MgCd2S3 in Immm, (001) surface, 11.3 Å film; HSE06; ionization potential 5.9 eV
ordered TaW<sub>0.25</sub>Mo<sub>0.75</sub> in Pmmm, orthorhombic, neutral vacancy on the Ta sublattice (next to 4 Mo and 4 W), 32-atom supercell; r2SCAN; average nearest-neighbor outward relaxation at the defect site -0.071 Å; largest host-atom relaxation distance 0.079 Å
CsVMo2O8 in P-3; HSE06 (remark: doubtful); calculated largest energy gap near the Fermi level 1.854 eV
SrHOCl in P6<sub>3</sub>mc, hexagonal, Br atom occupying a Cl lattice site, 1 in every 8 substituted; SevenNet-0+D3(BJ) (machine-learned potential); substitutional energy 0.4 eV
alpha-ZrSi in Pnma, (110) surface, 9.9 Å film; r2SCAN; γ<sub>surf</sub> 1.9 J/m²
YTi<sub>3</sub>Pd<sub>12</sub> in P4/mmm, tetragonal, neutral vacancy on the Pd sublattice (site 5 of 5), 32-atom supercell; PBEsol; mean density of states in a window of roughly ±0.4 eV centred on E<sub>F</sub> 0.270 states/eV per atom
Y2ZrO5 in C2/c, neutral Y interstitial, 32-atom cell; DD-r2SCANH; calculated largest energy gap near the Fermi level 4.261 eV; calculated energy separation between the highest filled and lowest empty states 1.615 eV; M<sub>tot</sub> per cell 1 Bohr magnetons; maximum atom-resolved spin moment 0.390 Bohr magnetons
Sc2Ga3AlN6 in C2/m; PBEsol; bulk elastic modulus 222 GPa
V3W6Cr2, (110) film, about 8 Å thick (on the ordered crystal's own axes), with Mn for the outermost Cr; PBEsol; avg. NN distance r<sub>NN</sub> 2.529 Å; distance between the outermost atomic planes 7.546 Å; separation between a replacement atom and the closest atom in the rest of the thin film 2.453 Å
V<sub>2</sub>RhGa in I4/mmm, tetragonal, Zn atom occupying a Ga lattice site, 1 in every 8 substituted; HSE06; substitutional energy 0.9 eV
Mg<sub>2</sub>ZnSSe<sub>2</sub> in Cmc2<sub>1</sub>, orthorhombic, (1 0 0) facet, slab thickness = 18.5 Å; PBEsol; electron affinity 3.6 eV
UIr2Si2 in I4/mmm; HSE06; mean density of states in a window of roughly ±0.4 eV centred on E<sub>F</sub> 0.236 states/eV per atom; maximum atom-resolved spin moment 2.269 Bohr magnetons; vs lab value: UIr2Si2 (P4/nmm): ordered moment 0.1 μB (for U, neutron diffraction)
Hg<sub>4</sub>SrZn<sub>3</sub>O<sub>8</sub> in R-3m, rhombohedral; PBEsol (remark: doubtful); ε(0) 12
NaPdPS<sub>4</sub> in Fmmm, orthorhombic, neutral P on the S site, 28-atom supercell; WC; calculated energy separation between the highest filled and lowest empty states 0.185 eV
Ta<sub>5</sub>Ti<sub>3</sub>C<sub>8</sub> in C2/m, monoclinic, neutral vacancy on the C sublattice (site 2 of 3), 32-atom supercell; r2SCAN; mean density of states in a window of roughly ±0.4 eV centred on E<sub>F</sub> 0.291 states/eV per atom
Ba4Ag2Ga in R-3m, neutral Ga vacancy, 28-atom cell, from the pure elements; rev-vdW-DF2 (remark: doubtful: it includes the strain energy of another functional's geometry); ΔE<sub>f</sub> 0.9 eV
LaTaN<sub>2</sub>O in P2<sub>1</sub>/m, monoclinic; HSE06; shortest interatomic distance d<sub>min</sub> 1.865 Å
TaNb11, (001) film, about 15 Å thick, with Cr for the outermost Nb; HSE06 (remark: doubtful); workfunction 3.8 eV
ordered SnPtS<sub>2.5</sub>Se<sub>1.5</sub> in Pm, monoclinic, neutral vacancy on the S sublattice (site 5 of 5), 24-atom supercell; r2SCAN+D3(BJ); average nearest-neighbor outward relaxation at the defect site 0.100 Å; largest host-atom relaxation distance 0.230 Å
YNbN2 in Pnma; PBEsol (remark: without LO-TO splitting); top zone-centre optical mode 672 cm-1
6R-tantalum diselenide, Pd atom occupying a Ta lattice site (site 2 of 2), 1 in every 8 substituted; HSE06+D3(BJ); mean density of states in a window of roughly ±0.4 eV centred on E<sub>F</sub> 0.250 states/eV per atom
Nb<sub>2</sub>MoGe<sub>2</sub> in P4/mbm, tetragonal; PET-OMat-S (machine-learned potential); elastic stiffness constant C<sub>44</sub> 108.9 GPa; highest Γ-point phonon frequency of the simulation cell 283.3 cm-1; ν (Hill average) 0.290; v<sub>L</sub> (polycrystal) 5.893 km/s; polycrystalline shear wave velocity 3.203 km/s; Debye temperature from elastic wave velocities 417.7 K
Hf3ZrC3N in Cm, neutral N vacancy (next to 3 Hf and 3 Zr), 48-atom cell, from the pure elements; BLYP (remark: doubtful: it includes the strain energy of another functional's geometry); ΔE<sub>f</sub> 3.5 eV
Lu<sub>8</sub>CNO<sub>6</sub> in Fm-3m, cubic; AM05; mean density of states in a window of roughly ±0.4 eV centred on E<sub>F</sub> 0.270 states/eV per atom
stannite-type Cu<sub>2</sub>CdSiTe<sub>4</sub>, Co atom occupying a Cd lattice site, 1 in every 4 substituted; r2SCAN+rVV10; M<sub>tot</sub> per cell 3 Bohr magnetons; maximum atom-resolved spin moment 2.327 Bohr magnetons
Hf2Pd in Fd-3m; PBEsol; mean density of states in a window of roughly ±0.4 eV centred on E<sub>F</sub> 1.104 states/eV per atom
Zr<sub>2</sub>MoGe<sub>2</sub> in P4/mbm, tetragonal; r2SCAN; mean density of states in a window of roughly ±0.4 eV centred on E<sub>F</sub> 0.347 states/eV per atom
tetragonal SrTiO3 in I4/mcm, Te substituting for Ti, 1 in 8; r2SCAN; substitutional energy 9.0 eV
Sb2Se2Te in R3m, Re substituting for Sb (next to 6 Se), 25% Re; LDA (remark: doubtful); M<sub>tot</sub> per cell 0.105 Bohr magnetons; maximum atom-resolved spin moment 0.061 Bohr magnetons
Tl<sub>3</sub>ClBr<sub>2</sub> in C2/m, monoclinic, S atom occupying a Cl lattice site, 1 in every 5 substituted; HSE06 (remark: doubtful: this method may have relaxed the cell to another structure than the given one); calculated largest energy gap near the Fermi level 2.429 eV
YPd7Si2 in I4/mmm, (100) surface, 4.0 Å film; HSE06; calculated energy band gap 0.0 eV
FeGa in R-3m, rhombohedral, Ru atom occupying a Fe lattice site (site 1 of 3), 1 in every 13 substituted; HSE06; substitutional energy -0.6 eV